r2SCAN+D3(BJ) predicts that orthorhombic Au$_2$SiSe$_3$ in Cmc2$_1$ has an orientationally averaged effective hole mass (harmonic average) of 0.670 mₑ.
HSE predicts that Be2CdZn2S5 in R3m has a calculated minimum direct band gap of 3.223 eV and an orientationally averaged effective hole mass (harmonic average) of 0.695 mₑ.
MACE-MPA-0 (machine-learned potential) predicts that VGe2 in P6222 has an average volume per atom of 14.6 A^3/atom.
HSE12s predicts that tetragonal ordered Hf$_{1.5}$Ti$_{0.5}$Pd in P4mm (-2.4% biaxial strain in the (001) plane) has an average volume per atom of 18.4 A^3/atom.
PET-OMAD-S (machine-learned potential) gives rhombohedral LaCuO$_3$ (-0.5% biaxial strain in the (10-10) plane) (remark: without LO-TO splitting) an ω$_{max}$(Γ) of 538 cm^-1.
r²SCAN gives trigonal ordered Cd$_{0.125}$Zn$_{0.875}$S$_{0.625}$Se$_{0.375}$ in P3m1 an a-axis lattice constant of 3.920 Å, a c of 25.76 Å, a calculated density of 4.685 g cm⁻³ and a mean nearest-neighbour distance of 2.369 Å.
GGA-PBEsol predicts that rhombohedral Ba$_2$FeLi in R3m has a net magnetic moment μ of 0.00 Bohr magnetons per atom.
GGA-PBEsol gives cubic CoNiZnSi in F-43m (remark: without LO-TO splitting) an ω$_{max}$(Γ) of 293 cm^-1.
PBEsol on HSE06 bands+SOC predicts that cubic MgO in Fm-3m (-1% uniaxial strain along [001]) has a μ$_n$ (directional avg., T = 300 K) of 315.5 cm²/Vs, an electron mobility along the stress direction at 300 K of 314.8 cm²/Vs and a μ$_n$ (⊥ stress, avg., 300 K) of 315.9 cm²/Vs. In the lab, unstrained MgO (Fm-3m) shows an electron mobility of 10 cm²/(V s).
MACE-MPA-0 (machine-learned potential) gives orthorhombic V$_5$Ge in Cmmm an average volume per atom of 13.3 A^3/atom.
GGA-PBEsol gives ramsdellite TiO$_2$ in Pnma (at 5 GPa) an average volume per atom of 10.6 A^3/atom. As measured, TiO2 (Pnma) at ambient pressure has a volume of 11.43 Å³/atom (diffraction).
GGA-PBEsol gives AuCu5Sn2 in Amm2 a formation enthalpy of -0.02 eV atom⁻¹.
GGA-PBEsol gives orthorhombic BeCd$_2$SeTe$_2$ in Imm2 (remark: doubtful) an ε$_s$ of 11.6.
r²SCAN gives L21 TiNi$_2$Sn a calculated density of 8.448 g cm⁻³, a mean nearest-neighbour distance of 2.627 Å, an a-axis lattice constant of 6.067 Å and a ⟨d⟩ from the Ti site to its 8 NNs of 2.627 Å. In the lab, it shows a density of 8.35 g/cm³ (AlCu2Mn type, powder, X-ray density) and a = 6.089 Å (AlCu2Mn type, powder).
HISS predicts that tetragonal TaVC$_2$ in P4/mmm has an average volume per atom of 9.9 A^3/atom.
N12-SX predicts that Sn2TiS3Se3 in P3m1 has a calculated minimum direct band gap of 1.091 eV.
PET-OMat-S (machine-learned potential) predicts that tetragonal YNi$_2$GeP in I4mm has a second-order elastic constant C$_{44}$ of 77.34 GPa, an isotropic Poisson ratio (VRH) of 0.294, a longitudinal sound velocity v$_l$ (polycrystalline) of 5.530 km/s, a transverse sound velocity v$_t$ of the polycrystalline aggregate of 2.988 km/s and a Debye temperature from elastic wave velocities of 401.9 K.
HSE06+D3(BJ) gives Hf2Se4IBr3 in P1 an average electron effective mass of 0.54 mₑ.
MACE-MPA-0 (machine-learned potential) predicts that hexagonal LaGdCo$_6$B$_4$ in P6/mmm has an average volume per atom of 11.2 A^3/atom.
GGA-PBEsol gives rhombohedral K$_3$RbBeP$_2$ in R3m (remark: without LO-TO splitting) an ω$_{max}$(Γ) of 854 cm^-1.
r²SCAN gives D022 TaPd$_3$ (+1.5% biaxial strain in the (001) plane) an a-axis lattice constant of 3.954 Å, a c of 7.877 Å, a calculated density of 13.49 g cm⁻³, a mean nearest-neighbour distance of 2.790 Å, a minimum first-shell distance around Pd of 2.790 Å and a longest center-to-vertex distance in the Pd coordination polyhedron of 2.796 Å. When unstrained TaPd3 (D022, I4/mmm) is measured, a = 3.88, c = 7.978 Å.
HSE predicts that hexagonal SrCuBi in P-6m2 has a second-order elastic constant C$_{33}$ of 74.03 GPa, a second-order elastic constant C$_{44}$ of 18.47 GPa, an isotropic Poisson ratio (VRH) of 0.240, a longitudinal sound velocity v$_l$ (polycrystalline) of 3.366 km/s, a transverse sound velocity v$_t$ of the polycrystalline aggregate of 1.968 km/s and a Debye temperature from elastic wave velocities of 212.9 K.
HSE gives tetragonal ordered ZnSn$_{0.5}$Ge$_{0.5}$As$_2$ in I-4 a calculated minimum direct band gap of 0.824 eV and an orientationally averaged effective hole mass (harmonic average) of 0.109 mₑ.
GGA-PBEsol gives IrAgCs2Cl6 in Fm-3m a calculated minimum direct band gap of 0.443 eV.
MS-PBEl gives trigonal In$_3$Al$_3$PSb$_5$ in P3m1 an average volume per atom of 31.0 A^3/atom.
GGA-PBEsol predicts that ε-Ti$_2$N has an intrinsic resistivity at 300 K of 20.9 μΩ·cm.
CAM-B3LYP predicts that cubic Sr$_6$ZrO$_8$ in Fm-3m (+4.5% uniaxial strain along [111], other dimensions held) has a calculated band-gap energy of 8.00 eV.
r²SCAN gives Cr3Fe3Ir2N2 in Fmmm (remark: doubtful: the run may have ended in a false, metastable or unconverged electronic or spin state) a mean Fe–neighbor distance (2 nearest neighbors) of 1.957 Å.
PET-OMAD-S (machine-learned potential) gives monoclinic Ta$_2$Nb in C2/m an average volume per atom of 17.6 A^3/atom.
r2SCAN+rVV10 predicts that ScHfRu2 in Immm has a calculated band-gap energy of 0.00 eV.
GGA-PBEsol gives tetragonal LiCo$_2$GaS$_4$ in I-42m (remark: doubtful: the gap is so narrow that the bands may be crossed or inverted) a calculated minimum direct band gap of 0.108 eV.
HSE gives monoclinic MgWS$_4$ in C2/c a calculated minimum direct band gap of 1.389 eV.